hexagonal delafossite ScCuO2, under an applied pressure of 2.5 GPa
functional: DFT-HSE06
computed direct band gap: 3.886 eV
expt.: ScCuO2 (3-layer polytype, R-3m) at ambient pressure: optical gap = 3.88 eV (powder, UV-vis absorption spectra)